Calculated properties

ordered MoS0.25Se1.5Te0.25 [P3m1] | HSE06+D3(BJ) | calculated maximum gap around the Fermi energy 0.606 eV | calculated energy of the lowest unoccupied state relative to the highest occupied state 0.606 eV
InGa5P3As3 [Pmm2], neutral P vacancy (next to 3 Ga and 1 In), 24-atom cell | hybrid DFT (HSE06) | calculated maximum gap around the Fermi energy 0.318 eV | calculated energy of the lowest unoccupied state relative to the highest occupied state 0.000 eV
HgO [P3221], Ge substituting for O, 1 in 12 | HSE06+D3 | calculated maximum gap around the Fermi energy 1.210 eV | calculated energy of the lowest unoccupied state relative to the highest occupied state 1.210 eV [observed: undoped HgO (Pnma): band gap 1.9 eV (powder)]
GaTaO4 [Pnc2], neutral Ga vacancy, 24-atom cell | DFT (PBEsol) (remark: doubtful: the cell isn't fully relaxed) | calculated maximum gap around the Fermi energy 3.036 eV | calculated energy of the lowest unoccupied state relative to the highest occupied state 0.000 eV [observed: undoped GaTaO4 (P2/c): band gap 4.61 eV (powder, diffuse reflectance)]
SnZrS4 [P21], substitutional vanadium impurity at the Zr site, 1 in 4 | hybrid DFT (HSE06) | calculated maximum gap around the Fermi energy 1.170 eV | calculated energy of the lowest unoccupied state relative to the highest occupied state 1.170 eV | M_tot per cell 1 Bohr magnetons | maximum spin magnetic moment on a single atom 1.212 Bohr magnetons
Tl3TaS4 [I-43m], Mo substituting for Ta, 1 in 4 | DD-r2SCANH | calculated maximum gap around the Fermi energy 1.985 eV | calculated energy of the lowest unoccupied state relative to the highest occupied state 0.609 eV | M_tot per cell 1 Bohr magnetons | maximum spin magnetic moment on a single atom 0.805 Bohr magnetons [observed: undoped Tl3TaS4 (I-43m): band gap 2.7 eV (optical absorption edge)]
Zn2HgMg3Te6 [P3m1], substitutional Ag impurity at the Hg site, 1 in 4 | hybrid DFT (HSE06) | calculated maximum gap around the Fermi energy 1.450 eV | calculated energy of the lowest unoccupied state relative to the highest occupied state 0.000 eV
BeMgSi2As4 [I-4] | vdW-DF2 | calculated maximum gap around the Fermi energy 1.339 eV | calculated energy of the lowest unoccupied state relative to the highest occupied state 1.339 eV
ordered Ga1.5Al1.5N2P [P-4m2] | r2SCANh | calculated maximum gap around the Fermi energy 1.350 eV | calculated energy of the lowest unoccupied state relative to the highest occupied state 1.350 eV
HMnOCl [Cmc21], neutral Mn on the Cl site, 32-atom cell | BEEF-vdW (remark: doubtful) | calculated maximum gap around the Fermi energy 0.377 eV
baddeleyite TiO2 | hybrid DFT (HSE06) | calculated maximum gap around the Fermi energy 3.838 eV | calculated energy of the lowest unoccupied state relative to the highest occupied state 3.838 eV [observed: TiO2 (anatase, I41/amd): band gap 3.2 eV]
Ga3In2ScN6 [P3m1] | hybrid DFT (HSE06) | calculated maximum gap around the Fermi energy 1.633 eV | calculated energy of the lowest unoccupied state relative to the highest occupied state 1.633 eV
Sn3Si3N8 [P-6] | DFT (r2SCAN) | calculated maximum gap around the Fermi energy 1.906 eV | calculated energy of the lowest unoccupied state relative to the highest occupied state 1.906 eV
Be3ZnTe4 [P-43m], B substituting for Be, 8.33% B | hybrid DFT (HSE06) (remark: doubtful: the cells may be in different spin or electronic states, so their differences needn't come from the stated change) | calculated maximum gap around the Fermi energy 1.622 eV | calculated energy of the lowest unoccupied state relative to the highest occupied state 0.235 eV
BiSb3Se6 [P21/m], substitutional Br impurity at the Se site (site 4 of 6), 1 in 24 | DFT (LDA) | calculated maximum gap around the Fermi energy 0.272 eV | calculated energy of the lowest unoccupied state relative to the highest occupied state 0.000 eV
HfMnAs2O8 [I-4m2], neutral Mn on the As site (site 2 of 2), 36-atom cell | GW (G0W0@r2SCAN) (remark: not the ground state; doubtful) | calculated maximum gap around the Fermi energy 2.118 eV
Cd6SSe3Te2 [Pm], Bi substituting for Te (site 1 of 2), 1 in 8 | M08-SO (remark: doubtful: the run may have ended in a false, metastable or unconverged electronic or spin state) | calculated maximum gap around the Fermi energy 1.532 eV | calculated energy of the lowest unoccupied state relative to the highest occupied state 1.532 eV | M_tot per cell 3 Bohr magnetons | maximum spin magnetic moment on a single atom 0.621 Bohr magnetons
ordered Ba0.25Ca0.75Se [P63/mmc], neutral vacancy on the Se sublattice (next to 3 Ba and 3 Ca), 48-atom cell | B3PW91 (remark: doubtful) | calculated maximum gap around the Fermi energy 1.916 eV
MgBaGe [P213], neutral vacancy on the Ba sublattice, 24-atom cell | hybrid DFT (HSE06) | calculated maximum gap around the Fermi energy 0.760 eV | calculated energy of the lowest unoccupied state relative to the highest occupied state 0.000 eV
Al5Ga2Sb7 [R3m], substitutional Pb impurity at the Al site (site 3 of 5), 20% Pb | hybrid DFT (HSE06) (remark: doubtful: a missing or small moment may come from starting with too little spin, or none) | calculated maximum gap around the Fermi energy 0.367 eV | calculated energy of the lowest unoccupied state relative to the highest occupied state 0.000 eV | M_tot per cell 0.034 Bohr magnetons | maximum spin magnetic moment on a single atom 0.014 Bohr magnetons
ordered AlP0.375As0.5Sb0.125 [Pm], neutral Al on the Sb site, 64-atom cell | DFT (LDA) | calculated maximum gap around the Fermi energy 0.690 eV | calculated energy of the lowest unoccupied state relative to the highest occupied state 0.690 eV
Ga2ZnGeO6 [P-3m1], substitutional N impurity at the O site (next to 3 Ga), 1 in 24 | hybrid DFT (HSE06) | calculated maximum gap around the Fermi energy 0.519 eV | calculated energy of the lowest unoccupied state relative to the highest occupied state 0.154 eV | M_tot per cell 1 Bohr magnetons | maximum spin magnetic moment on a single atom 0.429 Bohr magnetons
kyanite (Al2SiO5) [P-1], substitutional Au impurity at the Al site (site 4 of 4), 1 in 8 | hybrid DFT (HSE06) | calculated maximum gap around the Fermi energy 2.596 eV | calculated energy of the lowest unoccupied state relative to the highest occupied state 1.833 eV | M_tot per cell 2 Bohr magnetons | maximum spin magnetic moment on a single atom 1.020 Bohr magnetons [observed: undoped Al2SiO5 (kyanite, P-1): band gap 9.4 eV (300 K, normal-incidence specular reflectance)]
SrPbTeO6 [P312], neutral Sr interstitial, 27-atom cell | GAM | calculated maximum gap around the Fermi energy 1.109 eV | calculated energy of the lowest unoccupied state relative to the highest occupied state 1.109 eV